First-principles data

At the r²SCAN+rVV10 level, Co<sub>3</sub>Ag<sub>2</sub>PdSb<sub>6</sub> (space group R-3, no. 148) shows a cell volume per atom of 19.2 Å3/atom. At the r²SCAN+D4 level, Au<sub>3</sub>Al<sub>2</sub> (space group R-3m, no. 166) shows a cell volume per atom of 16.8 Å3/atom. According to DFT-PBEsol, Ru5Ni3 (space group P-6m2) has a cell volume per atom of 12.4 Å3/atom. Experimentally, SnO2 (P42/mnm) has a volume of 11.91 Å³/atom (diffraction). According to DFT-PBEsol, rutile SnO<sub>2</sub> has a cell volume per atom of 12.2 Å3/atom. At the EAM (force field) level, TaCoNi (space group I4mm, no. 107) (remark: doubtful: it relaxed to a cell whose proportions differ from the given one's by over 8%) shows a cell volume per atom of 12.8 Å3/atom. At the PET-OMat-S (machine-learned potential) level, Cs2PtNiH6 (space group P-3m1) shows a cell volume per atom of 17.4 Å3/atom. According to DFT-PBEsol, pyrite-type CdSe<sub>2</sub> has a cell volume per atom of 24.1 Å3/atom. At the DFT-PBEsol level, In<sub>3</sub>AlGaSbAs<sub>4</sub> (space group Cm, no. 8) shows a cell volume per atom of 27.0 Å3/atom. At the PET-OMAD-S (machine-learned potential) level, Pd<sub>6</sub>Te<sub>5</sub>S (space group R32, no. 155) shows a cell volume per atom of 20.3 Å3/atom. At the DFT (r2SCAN) level, BaSr<sub>3</sub>Ir<sub>4</sub> (space group Pm, no. 6) shows a cell volume per atom of 28.6 Å3/atom. According to r²SCAN+D3(BJ), Pd8CdGa3 (space group P1) has a cell volume per atom of 14.9 Å3/atom. At the DFT (r2SCAN) level, Ba<sub>2</sub>Zr<sub>3</sub>O<sub>8</sub> (space group C2/m, no. 12) shows a cell volume per atom of 16.7 Å3/atom. According to DFT-PBEsol, Pt<sub>5</sub>Ni (space group Cmmm, no. 65) has a cell volume per atom of 14.3 Å3/atom. At the r²SCAN+D4 level, MgHgZnTe<sub>3</sub> (space group Cm, no. 8) shows a cell volume per atom of 32.1 Å3/atom. At the r²SCAN+rVV10 level, Zr<sub>2</sub>Si<sub>2</sub>TeSe (space group P4mm, no. 99) shows a cell volume per atom of 20.5 Å3/atom. According to DFT-PBEsol, PdAuAg (space group C2) has a cell volume per atom of 15.9 Å3/atom. According to DFT-PBEsol, V<sub>2</sub>CrCo (space group P4/mmm, no. 123) has a cell volume per atom of 11.7 Å3/atom. At the DFT-PBEsol level, LaZn3Si (space group I4mm) shows a cell volume per atom of 18.2 Å3/atom. According to DFT (r2SCAN), Hf<sub>2</sub>CuGe<sub>2</sub> (space group C2/m, no. 12) has a cell volume per atom of 16.7 Å3/atom. Experimentally, KNaLaNbO5 (P4/nmm) has a volume of 15.55 Å³/atom (diffraction). According to DFT (r2SCAN), KNaLaNbO<sub>5</sub> (space group P4/nmm, no. 129) has a cell volume per atom of 15.4 Å3/atom. According to SevenNet-0 (machine-learned potential), Mn<sub>4</sub>Co<sub>3</sub>CuZn<sub>8</sub> (space group Fmmm, no. 69) has a cell volume per atom of 12.8 Å3/atom. According to DFT (r2SCAN), Ti<sub>3</sub>MoGe<sub>8</sub> (space group Pm, no. 6) has a cell volume per atom of 16.5 Å3/atom. According to DFT (r2SCAN), GeSnSiC<sub>3</sub> (space group P1, no. 1) has a cell volume per atom of 13.0 Å3/atom. According to PET-OMat-S (machine-learned potential), Ga<sub>2</sub>AlPAs<sub>2</sub> (space group Imm2, no. 44) has a cell volume per atom of 22.7 Å3/atom. According to hybrid DFT (HSE06), MgNi<sub>5</sub>As<sub>2</sub> (space group C2/m, no. 12) has a cell volume per atom of 13.1 Å3/atom. At the DFT (r2SCAN) level, Mg<sub>5</sub>PdIn<sub>2</sub> (space group I4/mmm, no. 139) shows a cell volume per atom of 20.1 Å3/atom. At the DFT-PBEsol level, ScInGa<sub>2</sub>Al<sub>3</sub>N<sub>7</sub> (space group Cm, no. 8) shows a cell volume per atom of 11.9 Å3/atom. In experiments on Ba2ThS6 (P42/nmc), the volume is 26.68 Å³/atom (100 K, diffraction). According to DFT-PBEsol, Ba<sub>2</sub>ThS<sub>6</sub> (space group P4<sub>2</sub>/nmc, no. 137) has a cell volume per atom of 26.1 Å3/atom. At the PET-OMat-S (machine-learned potential) level, Ru<sub>4</sub>FeIr<sub>4</sub> (space group I4/mmm, no. 139) shows a cell volume per atom of 13.8 Å3/atom. At the DFT-PBEsol level, Tl<sub>2</sub>CdSiTe<sub>4</sub> (space group I-42m, no. 121) shows a cell volume per atom of 30.3 Å3/atom. At the DFT (r2SCAN) level, SrFeRhAs<sub>2</sub> (space group I-4m2, no. 119) shows a cell volume per atom of 19.1 Å3/atom. At the DFT (r2SCAN) level, Hf<sub>4</sub>Zr<sub>3</sub>Ti<sub>3</sub>CuRh (space group R3m, no. 160) shows a cell volume per atom of 19.6 Å3/atom.